DFT results

[PET-OMAD-S (machine-learned potential)] Mg3Pb3S5Se (P3m1) (remark: without LO-TO splitting): highest-frequency Γ mode without LO–TO splitting = 320 cm⁻¹
[MACE-MPA-0 (machine-learned potential)] Hg4TeSSe2 (Pm) (remark: without LO-TO splitting): highest-frequency Γ mode without LO–TO splitting = 209 cm⁻¹
[MACE-MPA-0+D3(BJ) (machine-learned potential)] HfNiGe (F-43m), (001) biaxial strain, ε∥ = +2%, ε⊥ = 0 (remark: without LO-TO splitting): highest-frequency Γ mode without LO–TO splitting = 215 cm⁻¹
[MACE-MPA-0 (machine-learned potential)] Y2MnSe4 (Fd-3m) (remark: without LO-TO splitting): highest-frequency Γ mode without LO–TO splitting = 228 cm⁻¹
[LDA] NbP (P-6m2) (remark: without LO-TO splitting): highest-frequency Γ mode without LO–TO splitting = 375 cm⁻¹ [lab value: NbP (I41md): highest zone-centre phonon = 391 cm⁻¹ (single crystal, Raman at room temperature)]
[r²SCAN] Mg₃Sb₂P₄ (P-43m), (001) biaxial strain, ε∥ = +3.6%, ε⊥ = 0 (remark: without LO-TO splitting): highest-frequency Γ mode without LO–TO splitting = 291 cm⁻¹
[GGA-PBEsol] AgLiCl₂ (R-3m), +1% strain applied along the [0001] axis (remark: without LO-TO splitting): highest-frequency Γ mode without LO–TO splitting = 281 cm⁻¹
[r²SCAN] CdZnS₂ (P-4m2) (remark: without LO-TO splitting): highest-frequency Γ mode without LO–TO splitting = 310 cm⁻¹